DFT results

Al2Cu4NbTi (Pmm2)
functional: LAK
calculated Eg: 0.00 eV

SnI2 (R-3m)
functional: GW (G₀W₀@PBE)
calculated Eg: 2.64 eV
measured: SnI2 (C2/m): band gap 2.4 eV

AlSBr (P3m1)
functional: r2SCAN+D3(BJ)
calculated Eg: 3.58 eV

Li2O (Fm-3m), +2.4% [110] uniaxial strain, lateral dimensions fixed
functional: DFT (LDA)
calculated Eg: 4.83 eV
measured: unstrained Li2O (Fm-3m): band gap 8.0 eV

delta-WN, +2% (10-10) biaxial strain, out-of-plane dimension fixed
functional: DFT-HSE06
calculated Eg: 0.00 eV

ZrHfO4 (P-42_1m)
functional: DFT-HSE06
calculated Eg: 5.44 eV

La2PdSi3 (Pmm2), +2% biaxial strain in the (001) plane
functional: DFT-r2SCAN
calculated Eg: 0.00 eV

HfSrO3 (R3c), using the SrTiO3 cell parameters
functional: DD-RSH-CAM
calculated Eg: 7.60 eV
measured: unstrained HfSrO3 (cubic perovskite, Pm-3m): band gap 6.1 eV

In4SrBaS4Se4 (C222), pressurized to 4 GPa
functional: BEEF-vdW
calculated Eg: 2.09 eV

BiCa3BaTe2Br (Immm)
functional: evGW0@PBEsol
calculated Eg: 1.50 eV

CrMoB2 (Amm2)
functional: AM05
calculated Eg: 0.00 eV

Ga3In2N5 (I-4m2)
functional: r2SCAN0
calculated Eg: 2.54 eV
measured: Ga3In2N5 (alloy, P63mc): band gap 2.05 eV (film, optical transmission)

NbAl (P21/m), on the lattice of VAl
functional: DFT-HSE06
calculated Eg: 0.00 eV

NbLi3O4 (I4/mmm), +1.5% (110) biaxial strain, out-of-plane dimension fixed
functional: DFT-PBEsol
calculated Eg: 1.18 eV

Mg2Y (P6/mmm)
functional: DFT-HSE06
calculated Eg: 0.00 eV

CdNaTeI (R3m)
functional: PBEsol0
calculated Eg: 2.61 eV

NiLa2P2 (I4/mmm), +3% equibiaxial strain in (100)
functional: HSE12s
calculated Eg: 0.00 eV

Ta2CdCl6 (C2/m), on the lattice of V2CdCl6
functional: r2SCAN+D3(BJ)
calculated Eg: 0.00 eV

TiHf2O6 (C2/m)
functional: DFT-HSE06
calculated Eg: 4.65 eV

TiLa2Te (R-3m)
functional: DFT-HSE06
remark: not the ground state
calculated Eg: 0.00 eV

AlPdCa (P4/nmm)
functional: r2SCAN+SOC
calculated Eg: 0.00 eV

CrGa2S4 (P-3m1)
functional: DFT-HSE06
calculated Eg: 0.00 eV

RuPtTi2Si2 (Pmn2_1)
functional: DFT-r2SCAN
calculated Eg: 0.00 eV

ZnCd7Te8 (P3m1)
functional: SG4
calculated Eg: 0.73 eV